Crystal	Symmetry	Case	Theory	Remark	Result	expt.
PdPb5Bi4	I4/m	-	DFT-PBE	-	magnetic moment 0.00 μB per atom	-
RbOsCl6	C2/c	-	r2SCAN+rVV10	-	volumetric mass density 3.94 g cm⁻³; ΔE vs. competing phases -53 meV/atom; cohesive energy Ec 3.33 eV atom⁻¹	-
WNiB2	Pnma	-	DFT (LDA)	-	magnetic moment 0.00 μB per atom	-
MoTc2	P63/mmc	-	DFT-r2SCAN	-	volumetric mass density 10.91 g cm⁻³; ΔE vs. competing phases 167 meV/atom; cohesive energy Ec 5.89 eV atom⁻¹; N(EF) 1.16 per eV per atom	-
Sc2W15Au3	P4/mmm	-	DFT-PBE	-	formation enthalpy -0.06 eV atom⁻¹	-
Pt5CuGa2	I4/mmm	spin polarisation off	DFT-r2SCAN	-	formation enthalpy -0.48 eV atom⁻¹	-
Li2CoW2O8	P-1	-	DFT-PBE	-	V/N 10.7 Å^3/atom	volume = 10.49 Å³/atom (diffraction)
Na2CaMgF6	R3	-	r2SCAN0	-	theoretical minimum direct energy gap 10.33 eV; volumetric mass density 2.89 g cm⁻³	-
alpha-MoTe2	-	-	r2SCAN+D4	-	volumetric mass density 7.51 g cm⁻³; ΔE vs. competing phases -80 meV/atom	density = 7.7 g/cm³
BeAl2Se4	I-4	-	DFT-PBE	-	magnetic moment 0.00 μB per atom	-
anti-Ruddlesden-Popper Ca4Sb2O	I4/mmm	-	r2SCAN+rVV10	-	volumetric mass density 3.95 g cm⁻³; ΔE vs. competing phases -74 meV/atom; cohesive energy Ec 4.35 eV atom⁻¹	-
Ba2ScOsO6	Fm-3m	-	DFT-HSE06	-	formation enthalpy -2.60 eV atom⁻¹	-
RbNaMnI4	I-4	-	r2SCAN+U	the magnetic order is undecided	magnetic moment 0.00 μB per atom	-
Sc2(SO4)3	R-3c	-	DFT-r2SCAN	-	V/N 14.8 Å^3/atom	volume = 14.46 Å³/atom (diffraction)
K3Cu4F13	I4/mmm	-	DFT-r2SCAN	-	magnetic moment 0.00 μB per atom	-
CaNi4Cu	P-6m2	-	DFT-r2SCAN	-	volumetric mass density 6.91 g cm⁻³; ΔE vs. competing phases -2 meV/atom; cohesive energy Ec 4.19 eV atom⁻¹; N(EF) 0.67 per eV per atom	-